Calculations on CaMg4La in F-43m, No. 216 with PBEsol yield a density of 2.786 g/cm3, a mean nearest-neighbor separation of 3.241 Å, a unit-cell edge length a of 8.700 Å and an average of the 16 shortest interatomic distances from the La site of 3.645 Å. Calculations on GeSe2 in Pa-3, No. 205 with rVV10 yield a density of 4.852 g/cm3, a mean nearest-neighbor separation of 2.579 Å, a unit-cell edge length a of 6.809 Å and a closest interatomic contact involving germanium of 2.879 Å. In experiments on GeSe2 (layered, α-GeS2 type, P21/c), the density is 4.39 g/cm³. Calculations on Au2ZnSnS4 in I-42m, No. 121 with PBEsol yield a density of 6.636 g/cm3, a mean nearest-neighbor separation of 2.390 Å, a unit-cell edge length a of 5.537 Å, a c-axis lattice parameter of 11.53 Å and an average of the 4 shortest interatomic distances from the S site of 2.432 Å. With r2SCAN, we obtain for HfMoN2 in P-3m1, No. 164 a density of 11.52 g/cm3, a mean nearest-neighbor separation of 2.229 Å, a unit-cell edge length a of 2.959 Å and a c-axis lattice parameter of 5.751 Å. With PBEsol, we obtain for WV3C4 in P-3m1, No. 164 a density of 8.461 g/cm3, a mean nearest-neighbor separation of 2.110 Å, a unit-cell edge length a of 2.857 Å, a c-axis lattice parameter of 10.68 Å and an average of the 6 shortest interatomic distances from the C site of 2.123 Å. Calculations on α-cristobalite SiO2 in P41212 with PBEsol yield a density of 2.257 g/cm3, a mean nearest-neighbor separation of 1.620 Å, a unit-cell edge length a of 5.025 Å, a c-axis lattice parameter of 7.002 Å and a closest interatomic contact involving silicon of 1.620 Å. Experiment gives it a density of 2.26 g/cm³ (cristobalite, X-ray density, phase in fly ash sintered at 1200 C, X-ray diffraction) and a = 4.971, c = 6.928 Å (α-cristobalite). With PBEsol, we obtain for Pb2Cd3S4Se in Imm2, No. 44 a density of 5.484 g/cm3, a mean nearest-neighbor separation of 2.632 Å, a unit-cell edge length a of 4.241 Å, a b lattice parameter of 4.295 Å, a c-axis lattice parameter of 31.88 Å and an average of the 4 shortest interatomic distances from the Cd site of 2.559 Å. Calculations on Na2TaNbO6 in P4/m, No. 83 with PBE yield a density of 5.642 g/cm3, a mean nearest-neighbor separation of 2.103 Å, a unit-cell edge length a of 5.542 Å, a c-axis lattice parameter of 3.985 Å and an average of the 8 shortest interatomic distances from the Na site of 2.659 Å. With PBE, we obtain for Fe3Ge in Fm-3m, No. 225 a density of 8.528 g/cm3, a mean nearest-neighbor separation of 2.476 Å, a unit-cell edge length a of 5.719 Å and an average of the 8 shortest interatomic distances from the Ge site of 2.476 Å. In the lab, Fe3Ge (Fm-3m) shows a = 5.77 Å (nanostructure, HAADF-STEM). Calculations on HfGeSi2O8 in I-4, No. 82 with PBEsol yield a density of 6.488 g/cm3, a mean nearest-neighbor separation of 1.721 Å, a unit-cell edge length a of 4.575 Å, a c-axis lattice parameter of 10.64 Å and an average of the 8 shortest interatomic distances from the Ge site of 2.120 Å. With PBE, we obtain for ZrGeTe in P4/nmm a density of 7.332 g/cm3, a mean nearest-neighbor separation of 2.878 Å, a unit-cell edge length a of 3.895 Å, a c-axis lattice parameter of 8.702 Å and an average of the 8 shortest interatomic distances from the Ge site of 2.827 Å. Measurements on ZrGeTe (P4/nmm) find a density of 7.66 g/cm³ (tetragonal, X-ray density) and a = 3.867, c = 8.579 Å (tetragonal ZrSiS-type (PbFCl-type), single crystal, 300 K, single-crystal X-ray diffraction). With PBE, we obtain for MgNi in Pm-3m a density of 4.868 g/cm3, a mean nearest-neighbor separation of 2.640 Å, a unit-cell edge length a of 3.048 Å and an average of the 8 shortest interatomic distances from the Mg site of 2.640 Å. With PBE, we obtain for Au in Im-3m a density of 18.15 g/cm3, a mean nearest-neighbor separation of 2.861 Å, a unit-cell edge length a of 3.303 Å and an average of the 8 shortest interatomic distances from the Au site of 2.861 Å. In experiments on Au (Fm-3m), the density is 19.3 g/cm³ (pure). Calculations on sulvanite-type Cu3TaTe4 with PBEsol yield a density of 7.267 g/cm3, a mean nearest-neighbor separation of 2.587 Å, a unit-cell edge length a of 5.863 Å and an average of the 4 shortest interatomic distances from the Te site of 2.596 Å. Experimentally, Cu3TaTe4 (P-43m) has a = 5.93 Å (X-ray diffraction). Calculations on ScLaSi2O7 in C2, No. 5 with PBEsol yield a density of 4.186 g/cm3, a mean nearest-neighbor separation of 1.738 Å, a unit-cell edge length a of 6.916 Å, a b lattice parameter of 8.779 Å, a c-axis lattice parameter of 4.674 Å and a conventional unit cell angle β of 100.3 degrees. Calculations on RuSi2 in Fm-3m, No. 225 with PBEsol yield a density of 5.861 g/cm3, a mean nearest-neighbor separation of 2.437 Å, a unit-cell edge length a of 5.627 Å and an average of the 8 shortest interatomic distances from the Ru site of 2.437 Å.